Mn2Mo3Pt2Ni3 (space group P4/mmm), +1% biaxial strain in the (110) plane
functional: MACE-MPA-0 (machine-learned potential)
volume: 14.0 Å³ per atom

rhombohedral Hf₂InN (space group R3̄m), -1% uniaxial strain along [11-20]
functional: PET-OMat-S (machine-learned potential)
volume: 16.9 Å³ per atom

trigonal RuNb₃C₂N₂ (space group P3m1)
functional: r2SCAN+rVV10
volume: 11.1 Å³ per atom

trigonal Ti₃SSe₃Te₂ (space group P3m1)
functional: r2SCAN+D3(BJ)
volume: 23.1 Å³ per atom

C4H9NO2Se (space group P-1), -1% uniaxial strain along [010]
functional: rVV10
volume: 9.0 Å³ per atom

vacancy-ordered double perovskite Cs₂ZrI₆
functional: MS-B86bl
volume: 54.3 Å³ per atom

rhombohedral SrMgSSe (space group R3m)
functional: SCAN+rVV10
volume: 23.5 Å³ per atom

tetragonal ZrTa₂Fe₃ (space group P4/mmm), spins ferromagnetic
functional: r2SCAN meta-GGA
volume: 15.0 Å³ per atom

orthorhombic Na₃PS₄ (space group Pmn2₁)
functional: PET-OMat-S (machine-learned potential)
volume: 26.5 Å³ per atom
experiment: Na3PS4 (P-421c): volume 21.44 Å³/atom (300 K, diffraction)

trigonal Cs₂LiVI₆ (space group P3̄m1), +1% uniaxial strain along [0001]
functional: r2SCAN meta-GGA
volume: 40.6 Å³ per atom

tetragonal Pt₅PbGe (space group P4/mmm)
functional: r2SCAN+SOC
volume: 16.8 Å³ per atom

tetragonal Hf₃ZrO₈ (space group P4̄m2)
functional: GGA-PBEsol
volume: 10.9 Å³ per atom